Calculated properties

Crystal & Space group & System & Method & Remark & Cell volume per atom [Å³/atom] & experimental value \\
\hline
corundum-type In2O3 & R-3c & -1% biaxial strain in the (10-10) plane & DFT-PBE & - & 13.1 & unstrained In2O3 (R-3c): volume = 12.61 Å³/atom (diffraction) \\
MgO & R-3m & +1% biaxial strain in the (0001) plane & rigid-ion Morse (force field) & - & 9.8 & unstrained MgO (Fm-3m): volume = 9.34 Å³/atom (diffraction) \\
In$_{2}$CTe & R3m, #160 & +0.5% biaxial strain in the (0001) plane & DFT-PBEsol & - & 24.6 & - \\
Au3Al2GaTe6 & Cm & - & DFT-PBEsol & - & 30.2 & - \\
Ga2ScN3 & P63mc & - & PET-OMat-S (machine-learned potential) & - & 12.7 & - \\
MgGa$_{2}$SiO$_{6}$ & P$\bar{6}$m2, #187 & - & vdW-DF-C09 & - & 10.2 & - \\
AgZn & R$\bar{3}$m, #166 & - & MACE-MPA-0 (machine-learned potential) & - & 16.4 & AgZn (Pm-3m): volume = 15.72 Å³/atom (diffraction) \\
nickel diarsenide & C2/c, #15 & +1% uniaxial strain along [001] & DFT-PBEsol & - & 17.1 & unstrained NiAs2 (Pnnm): volume = 16.29 Å³/atom (diffraction) \\
Ga$_{2}$AlPAs$_{2}$ & I$\bar{4}$m2, #119 & +1% biaxial strain in the (001) plane & PET-MAD-S 1.6 (machine-learned potential) & - & 22.2 & - \\
8H-silicon carbide & - & +0.8% uniaxial strain along [1-100] & Tersoff (force field) & - & 10.1 & unstrained SiC (8-layer polytype, P63mc): volume = 10.34 Å³/atom (diffraction) \\
gadolinium scandate & Pnma, #62 & -0.5% biaxial strain in the (001) plane & rigid-ion Morse (force field) & - & 12.6 & unstrained GdScO3 (Pnma): volume = 12.47 Å³/atom (diffraction) \\
lonsdaleite (C) & P63/mmc & +2% biaxial strain in the (0001) plane & MACE-MPA-0 (machine-learned potential) & - & 6.0 & unstrained C (P63/mmc): volume = 5.66 Å³/atom (diffraction) \\
Mo$_{6}$AgS$_{8}$ & R$\bar{3}$, #148 & - & PET-OMat-S (machine-learned potential) & - & 18.5 & - \\
WMo3S8 & Pmm2 & at 1.5 GPa & GFN1-xTB (tight binding) & doubtful: it relaxed to a cell whose proportions differ from the given one's by over 8% & 17.1 & - \\
Mg2Zn3O5 & Imm2 & +2.4% biaxial strain in the (010) plane & MACE-MPA-0 (machine-learned potential) & - & 12.7 & - \\
W$_{2}$Nb & I4/mmm, #139 & - & DFT-PBEsol & - & 16.2 & - \\
Ba$_{2}$ZrTiO$_{6}$ & P4/mmm, #123 & - & DFT-PBE & - & 14.2 & - \\
rock-salt CsCl & Fm-3m & - & DFT (LDA) & - & 38.8 & volume = 43.24 Å³/atom (diffraction) \\
HfTiNb$_{2}$N$_{4}$ & P2/m, #10 & +1.5% biaxial strain in the (001) plane & DFT-r2SCAN & - & 10.8 & - \\
alpha-tin & Fd$\bar{3}$m, #227 & - & rev-vdW-DF2 & - & 36.1 & volume = 34.19 Å³/atom (diffraction) \\
KBa$_{2}$Nb$_{3}$O$_{9}$ & P$\bar{3}$m1, #164 & - & MACE-MPA-0 (machine-learned potential) & - & 14.0 & - \\
HfTiN & Cmmm, #65 & - & PET-OMAD-S (machine-learned potential) & - & 13.5 & - \\
Ti$_{4}$Si$_{3}$Ge & P2/m, #10 & -0.5% biaxial strain in the (001) plane & PET-OMat-S (machine-learned potential) & - & 15.0 & - \\
La$_{3}$Rh$_{2}$ & R$\bar{3}$, #148 & - & PET-OMat-S (machine-learned potential) & - & 26.8 & - \\
3C-gallium phosphide & - & - & DFT-PBEsol & - & 20.1 & volume = 20.24 Å³/atom (diffraction) \\
In$_{2}$GaAlS$_{6}$ & Cm, #8 & - & SevenNet-0 (machine-learned potential) & - & 21.6 & - \\
HfGe & Cmcm & - & DFT-PBE & - & 21.0 & - \\
L12-ordered Fe$_{3}$Pt & - & +1% biaxial strain in the (001) plane & CHGNet 0.3.0 (machine-learned potential) & - & 13.0 & unstrained Fe3Pt (Pm-3m): volume = 14.49 Å³/atom (diffraction) \\
PbHfO2S & Pmm2 & at 16 GPa & DFT-PBEsol & - & 15.4 & - \\
Cd$_{2}$STe & P3m1, #156 & - & PW91 & - & 30.7 & - \\
FeSi-type ruthenium monosilicide & - & at 4.5 GPa & MACE-MPA-0 (machine-learned potential) & - & 12.9 & - \\
GeSb$_{2}$Se$_{4}$ & I$\bar{4}$m2, #119 & at 6 GPa & DFT-PBE & - & 24.3 & - \\